Computed values

Task: estimate the optB86b-vdW result for SnGeF4 in P21.
Answer: net magnetic moment μ 0.00 μB per atom

Q: What does r2SCAN meta-GGA give for Ca2Nb2O7 in Cc?
A: The ΔE vs. competing phases is 41 meV atom⁻¹.

Q: What does r2SCAN meta-GGA give for beta-magnesium silver antimonide?
A: The average 700–1350 nm optical absorption per particle volume for a small spherical nanoparticle in water is 1.9 μm² per μm³ and the average 400–700 nm optical absorption per particle volume for a small spherical nanoparticle in water is 6.1 μm² per μm³.

Q: What does r2SCAN meta-GGA give for Pb3Te2I2 in C2/m?
A: The ε_inf is 10.80.

Q: What does r2SCAN+rVV10 give for NaAg5As in P4/nmm?
A: The cell volume per atom is 18.8 Å3/atom.

Q: What does GGA-PBEsol give for wolframite-type scandium tantalate in P2/c?
A: The net magnetic moment μ is 0.00 μB per atom.

Task: estimate the r2SCAN+rVV10 result for NaGaH4 in P31c.
Answer: cell volume per atom 13.1 Å3/atom
Experimentally, NaGaH4 (Cmcm) has a volume of 13.32 Å³/atom (diffraction).

Task: estimate the isotropic Eliashberg theory in PBEsol result for Sr2RhGe in P4/nmm.
Answer: isotropic Eliashberg T_c 0.0 K